G₀W₀@HSE06 predicts that rhombohedral La₂NiMnO₆ in R3̄, No. 148 (start: HSE06) has a QP energy gap Eg from HSE06-based G0W0 of 3.22 eV, a G0W0/HSE06 lowest spin-allowed direct bandgap of 3.85 eV, a CBM spin splitting ΔE_CBM (G₀W₀/HSE06) of 0.74 eV and an exchange splitting of the valence band maximum from G0W0 on top of HSE06 of 0.27 eV. Experimentally, La2NiMnO6 (monoclinic B-site ordered double perovskite, P21/c) has a band gap of 1.42 eV (ceramic, UV-visible absorption).
G₀W₀@HSE06 gives triclinic CoCrF₆ in P1̄, No. 2 (start: HSE06) a QP energy gap Eg from HSE06-based G0W0 of 3.88 eV, a G0W0/HSE06 lowest spin-allowed direct bandgap of 3.91 eV, a CBM spin splitting ΔE_CBM (G₀W₀/HSE06) of 3.99 eV and an exchange splitting of the valence band maximum from G0W0 on top of HSE06 of 2.03 eV.
G₀W₀@HSE06 gives cubic MnO₂ in Fd3̄m, No. 227 (start: HSE06) a QP energy gap Eg from HSE06-based G0W0 of 3.31 eV, a G0W0/HSE06 lowest spin-allowed direct bandgap of 3.62 eV, a CBM spin splitting ΔE_CBM (G₀W₀/HSE06) of 0.61 eV and an exchange splitting of the valence band maximum from G0W0 on top of HSE06 of 0.29 eV. In experiments on MnO2 (pyrolusite, P42/mnm), the band gap is 0.25 eV.
G₀W₀@HSE06 predicts that trigonal NiBr₂Cl₂ in P3̄m1, No. 164 (start: HSE06) has a QP energy gap Eg from HSE06-based G0W0 of 2.50 eV, a G0W0/HSE06 lowest spin-allowed direct bandgap of 2.74 eV, a CBM spin splitting ΔE_CBM (G₀W₀/HSE06) of 0.95 eV and an exchange splitting of the valence band maximum from G0W0 on top of HSE06 of 0.00 eV.